Calculated properties

According to SevenNet-l3i5 (machine-learned potential), Pt5SnSb in P4/mmm has an elastic constant C44 of 38.84 GPa, a Voigt-Reuss-Hill Poisson ratio ν_VRH of 0.403, a polycrystalline longitudinal sound velocity of 3.723 km/s, a polycrystalline transverse sound velocity of 1.500 km/s and a Θ_D (elastic) of 192.4 K.
At the MS0 level, Fe7Pb in I4/mmm shows a magnetic moment of 2.23 μB/atom.
At the r2SCAN+D3(BJ) level, C6H12N2O4 in P-1 shows a volume per atom of 7.9 A^3/atom. As measured, C6H12N2O4 (P-1) has a volume of 8.17 Å³/atom (120 K, diffraction).
At the vdW-DF2 level, 1T-PtSe2 (shear strain of +5.4% between the [1-100] and [11-20] directions) shows a D(E) averaged from about 0.2 eV below to about 0.2 eV above E_F of 0.098 states/eV per atom, a total energy per atom referenced to zero strain of 8.480 meV/atom and a stress in shear of 2.124 GPa.
At the HSE06+D3(BJ) level, C4H6N6Se3 in C2/c shows a calculated direct band gap of 2.043 eV and a harmonic average of the effective mass of holes over crystal directions of 1.804 m₀.
At the M06-HF level, Ru2P2SeS in P-1 (P-1 order with 57% unlike pairs) shows a calculated band gap E_g of 5.57 eV.
According to optB88-vdW, Sc3Sb2Se in Immm has a D(E) averaged from about 0.2 eV below to about 0.2 eV above E_F of 0.409 states/eV per atom, a Hill-averaged shear modulus G_H of 43.10 GPa, a Hill Young's modulus E_H of 107.7 GPa, a Voigt-Reuss-Hill Poisson ratio ν_VRH of 0.249, a polycrystalline longitudinal sound velocity of 4.942 km/s and a polycrystalline transverse sound velocity of 2.858 km/s.
At the evGW0@r2SCAN level, SrCa2Tl4O9 in R32 shows a calculated direct band gap of 1.116 eV.
At the PET-OMat-S (machine-learned potential) level, P2-type NaCoO2 shows a Hill-averaged shear modulus G_H of 80.08 GPa, a Hill Young's modulus E_H of 200.6 GPa, an elastic constant C11 of 297.6 GPa, an elastic constant C12 of 81.78 GPa, an elastic constant C13 of 62.52 GPa and an elastic constant C33 of 222.0 GPa.
At the DFT (LDA) level, HfWS2Te2 in P3m1 shows a D(E) averaged from about 0.2 eV below to about 0.2 eV above E_F of 0.271 states/eV per atom.
At the TM level, Ir3Fe3Ni in Cmcm shows a D(E) averaged from about 0.4 eV below to about 0.4 eV above E_F of 0.982 states/eV per atom and a largest single-site spin moment (m_max) of 2.536 μB.
At the MACE-MPA-0 (machine-learned potential) level, LaY2RhPd2Al3 in Amm2 shows a volume per atom of 20.9 A^3/atom.
At the DFT-r2SCAN level, CaCu4P2 in R-3m shows a cell parameter a of 3.998 angstrom, a c lattice constant of 22.39 angstrom, a volumetric mass density of 5.726 g/cm^3 and a mean nearest-neighbour distance of 2.425 angstrom.
According to PET-MAD-S 1.6 (machine-learned potential), Ca2AgBiSe4 in P2/m has a formation enthalpy of -1.25 eV/atom.
At the DFT-HSE06 level, TaTiPt10 in Pmmm (remark: doubtful: it includes the strain energy of another functional's geometry) shows a formation enthalpy of -0.69 eV/atom.
According to PET-MAD-S 1.6 (machine-learned potential), Mg2PSb3 in Cmc21 has a volume per atom of 30.9 A^3/atom.
At the DFT-r2SCAN level, Zr2C in Pnma shows a formation enthalpy of -0.74 eV/atom.
At the EAM (force field) level, Pt4Pd5 in I4/mmm shows a volume per atom of 15.1 A^3/atom.
According to MS-PBEl, BaPdSn2 in Cmcm has a calculated band gap E_g of 0.00 eV.
According to vdW-DF3-opt1, PtCu in Cmmm (remark: doubtful: it includes the strain energy of another functional's geometry) has a formation enthalpy of -0.10 eV/atom.
According to DFT-PBEsol, InB2As3 in P63mc has a volume per atom of 17.6 A^3/atom.
According to rev-vdW-DF2, TaMo in Fd-3m (keeping the WMo lattice) has a calculated band gap E_g of 0.00 eV.
At the HSE06+D3(BJ) level, CuS2C2O6F6 in P-1 (-1.5% uniaxial strain along [010], other dimensions held) shows a largest single-site spin moment (m_max) of 0.814 μB.
According to PET-MAD-S 1.6 (machine-learned potential), Cd4SSeTe2 in I-42m (remark: without LO-TO splitting) has a maximum zone-center phonon frequency (no LO-TO splitting) of 240 cm^-1.